## C$_2$CrNTi$_2$ in I4mm, #107
PET-OMat-S (machine-learned potential) results
remark: without LO-TO splitting
highest-frequency Γ mode without LO–TO splitting: 645 cm⁻¹

## IrLi$_3$N in Pm$\bar{3}$m, #221
SevenNet-0 (machine-learned potential) results
remark: without LO-TO splitting
highest-frequency Γ mode without LO–TO splitting: 806 cm⁻¹

## AlAs$_3$Ga$_5$Sb$_3$ in R3, #146
PET-OMat-S (machine-learned potential) results
remark: without LO-TO splitting
highest-frequency Γ mode without LO–TO splitting: 334 cm⁻¹

## BaCu$_2$S$_2$ in I4/mmm, #139, +2% [100] uniaxial strain, lateral dimensions fixed
PBE+D3 results
remark: without LO-TO splitting
highest-frequency Γ mode without LO–TO splitting: 283 cm⁻¹

## NTi, +0.75% strain applied along the [110] axis
PBEsol results
remark: without LO-TO splitting
highest-frequency Γ mode without LO–TO splitting: 536 cm⁻¹

## GaTe, 2D sheet, isotropic in-plane strain of +6%
r2SCAN results
remark: without LO-TO splitting
highest-frequency Γ mode without LO–TO splitting: 270 cm⁻¹

## CdGaS$_4$Sb in I$\bar{4}$, #82
PET-OMAD-S (machine-learned potential) results
remark: without LO-TO splitting
highest-frequency Γ mode without LO–TO splitting: 324 cm⁻¹

## AlH$_3$ in R$\bar{3}$c, #167, -1.5% biaxial strain parallel to (10$\bar{1}$0)
PBEsol results
remark: without LO-TO splitting
highest-frequency Γ mode without LO–TO splitting: 1954 cm⁻¹

## GeSi$_2$ in P3m1, #156
LDA results
remark: without LO-TO splitting
highest-frequency Γ mode without LO–TO splitting: 496 cm⁻¹

## Cd2SeTe in P-4m2, +1% biaxial strain in the (001) plane
optB88-vdW results
remark: without LO-TO splitting
highest-frequency Γ mode without LO–TO splitting: 158 cm⁻¹

## tetragonal BaO$_3$Ti in P4mm, #99, 7.5 GPa
PBEsol results
remark: without LO-TO splitting
highest-frequency Γ mode without LO–TO splitting: 506 cm⁻¹
experiment: BaO3Ti (tetragonal perovskite, P4mm) at ambient pressure: highest zone-centre phonon 520 cm⁻¹ (powder, 300 K, Raman spectroscopy)

## CoMo in Pm$\bar{3}$m, #221, lattice parameters set to WMo values
PBEsol results
remark: without LO-TO splitting
highest-frequency Γ mode without LO–TO splitting: 103 cm⁻¹